Calculated properties

Calculations on SbGaSe2Te (Cm) (+3.6% uniaxial strain along [001]) with PBE+D3(BJ) yield a calculated E_g of 0.00 eV. Calculations on B2 Fe1 Ni1 (I-4m2) (-4.5% biaxial strain in the (110) plane) with PBEsol yield a calculated E_g of 0.00 eV. Calculations on Ge5 Si5 Sn2 (P3m1) (+2% uniaxial strain along [11-20]) with PBE yield a calculated E_g of 0.00 eV. Calculations on Cs2 F6 Pd1 (Fm-3m) (-1% uniaxial strain along [111]) with r2SCAN yield a calculated E_g of 2.71 eV. With r2SCAN, we obtain for Al1 Co1 Cu1 Ti1 (P4mm) a calculated E_g of 0.00 eV. Calculations on Ba2 O6 Sn1 Ti1 (Fm-3m) (+2% biaxial strain in the (001) plane) with PBE0 yield a calculated E_g of 4.65 eV. Calculations on Bi1 Na1 O2 (P63/mmc) with HSE06@PBE yield a calculated E_g of 1.16 eV. With PBEsol, we obtain for strontium subnitride (R-3m) (+2.4% uniaxial strain along [0001]) a calculated E_g of 0.00 eV. As measured, unstrained SiO2 (phase not stated) has a band gap of 9.0 eV (300 K). Calculations on silica (P6222) (+0.75% uniaxial strain along [1-100]) with r²SCAN+D3(BJ) yield a calculated E_g of 6.30 eV. Calculations on Pb5 S3 Te2 (R-3m) with r2SCAN yield a calculated E_g of 0.72 eV. Calculations on Ir1 Mn1 (C2/m) (+1.5% biaxial strain in the (001) plane) with vdW-DF-cx yield a calculated E_g of 0.00 eV. Calculations on lanthanum oxytelluride (I4/mmm) with HSE06 yield a calculated E_g of 2.86 eV. As measured, unstrained La7 Rh3 (D10_2, P63mc) has a band gap of 0 eV (a metal, no gap). Calculations on La7 Rh3 (P63mc) (on the lattice of La7Ni3) with r2SCAN yield a calculated E_g of 0.00 eV. With HSE06@PBE, we obtain for beryllium carbide (Fm-3m) (-1.5% uniaxial strain along [110]) a calculated E_g of 1.84 eV. With rSCAN, we obtain for Al1 Mo1 (Cmmm) (+3% uniaxial strain along [100]) a calculated E_g of 0.00 eV. With PBE, we obtain for Na2SeO (P31m) (on the lattice of Na2SO) a calculated E_g of 0.50 eV. With optB86b-vdW, we obtain for Ga4 S1 Se1 Te2 (P3m1) a calculated E_g of 0.44 eV. In experiments on AgGaTe2 (I-42d), the band gap is 1.36 eV. With rev-vdW-DF2, we obtain for silver gallium telluride (R3m) a calculated E_g of 0.00 eV. With r2SCAN, we obtain for Nb1 O4 Ta1 (Pmmm) (-1.2% uniaxial strain along [010]) a calculated E_g of 0.00 eV. With PBEsol, we obtain for As1 Li2 O12 Sb1 Sr6 (R-3) (-1.6% biaxial strain in the (11-20) plane) a calculated E_g of 3.28 eV. Calculations on WTeO3Se3 (Cmm2) with PBE yield a calculated E_g of 0.00 eV. With r2SCAN, we obtain for C3 Ta2 Ti1 (P-3m1) (-2.25% biaxial strain in the (11-20) plane) a calculated E_g of 0.00 eV. Calculations on B1 In1 N2 (R3m) with HSE06@PBE yield a calculated E_g of 1.91 eV. Calculations on Ba1 O6 Pb1 Zr2 (Pmm2) (+3% biaxial strain in the (010) plane) with HSE06@PBE yield a calculated E_g of 4.91 eV.